{"compound": "NiFe2PdO6", "space_group": "R3", "system": "(10-17) surface", "method": "r²SCAN+U", "E_surf [J m-2]": 1.5}
{"compound": "Ge1 Ir4 Sn7", "space_group": "P-43m, #215", "method": "r²SCAN", "magnetic moment [μB/atom]": 0.0}
{"compound": "Mn1 W3", "space_group": "Fm-3m, #225", "method": "HSE06", "computed band-gap energy [eV]": 0.0}
{"compound": "Hf3 O8 Sn1", "space_group": "Immm, #71", "method": "r²SCAN", "shear modulus [GPa]": 105, "tensile modulus [GPa]": 271}
{"compound": "Bi1 Nb2 S6 Ta1", "space_group": "P6₃22, #182", "method": "HSE06", "V/N [Å³ per atom]": 20}
{"compound": "Ba3Bi4O12", "space_group": "Im-3m", "system": "(211) surface", "method": "r²SCAN", "E_surf [J m-2]": 0.8}
{"compound": "Br16 Cd3 Zn5", "space_group": "C2, #5", "method": "HSE06", "computed E_g^dir [eV]": 4.07}
{"compound": "Br2 Ca6 I1 N3", "space_group": "P-3m1, #164", "method": "r²SCAN with the gap of HSE06, with independent particles", "max. principal optical refractive index extrapolated to zero photon energy": 2.16, "WDD single-effective-oscillator energy E_o [eV]": 6.8}
{"compound": "Ba1 Cu1 Fe1 O5 Pr1", "space_group": "P4mm, #99", "method": "r²SCAN+U", "remark": "4f moments left out", "site magnetic moment (max.) [μB]": 3.69, "magnetization [T]": 0.00, "energy gain of the FM state over the most stable alternative spin configuration [meV per magnetic atom]": -118}
{"compound": "La1 Ni12", "space_group": "I4/mmm, #139", "method": "r²SCAN", "density ρ [g cm⁻³]": 8.80, "signed distance to the hull of all other phases (positive above) [meV per atom]": 59, "atomization energy per atom [eV/atom]": 4.65, "electronic DOS g(E_F) [per eV per atom]": 1.13}
{"compound": "Bi2 Hf1 Nb1", "space_group": "P4mm, #99", "method": "r²SCAN+D4", "exfoliation energy per unit area [meV/Å^2]": 21.6, "E_exf (no vdW term) [meV/Å^2]": 9.4}
{"compound": "PbLa2S4", "space_group": "I-42d", "system": "(211) surface", "method": "r²SCAN+rVV10", "E_surf [J m-2]": 0.8}
{"compound": "ReB2-type RuB₂", "method": "optB86b-vdW", "V/N [Å³ per atom]": 9, "lab value": "RuB2 (Pmmn): volume = 8.97 Å³/atom (diffraction)"}
{"compound": "Cd2 Sb2 Sr1", "space_group": "Pnma, #62", "method": "r²SCAN", "V/N [Å³ per atom]": 31, "lab value": "Cd2 Sb2 Sr1 (P-3m1): volume = 30.04 Å³/atom (diffraction)"}
{"compound": "(NH4)2SiF6", "space_group": "I4/m", "method": "r²SCAN, with a whole hole", "full-core-hole (FCH) N 1s photoabsorption cross section at the lowest-energy peak [Mb]": 7.824, "N K-edge first-peak energy with a full core hole [eV]": 406.3, "energy of the first inflection in the nitrogen K-edge XANES in the full core-hole (FCH) approximation [eV]": 405.8, "N K-edge XAS energy at maximum intensity, E_max (FCH) [eV]": 406.3}
{"compound": "Hf3 Se5 Te1", "space_group": "P31m, #157", "method": "r²SCAN+rVV10", "magnetic moment [μB/atom]": 0.0}